| formula | space group | functional | remark | result | observed |
|---|---|---|---|---|---|
| alpha-Bi2O3 | P21/c | DFT-r2SCAN | - | compressional wave velocity vp 3.20 km/s; transverse sound velocity 1.81 km/s; Debye temp. 230 K | Debye temperature = 316 K (α) |
| AlCaN₃Si | Cc, no. 9 | DFT-r2SCAN | - | enthalpy of formation -1.53 eV per atom | - |
| stibnite S₃Sb₂ | - | vdW-DF2 | from a calculation that gave no moduli | elastic constant C11 20.5 GPa; elastic constant C12 12.2 GPa; elastic constant C13 11.7 GPa; elastic constant C33 28.2 GPa; elastic constant C44 20.5 GPa; elastic constant C66 0.2 GPa | - |
| C40 NbSi₂ | P6₂22, no. 180 | vdW-DF3-opt2 | - | atomic volume 14.7 Å³/atom | volume = 14.60 Å³/atom (diffraction) |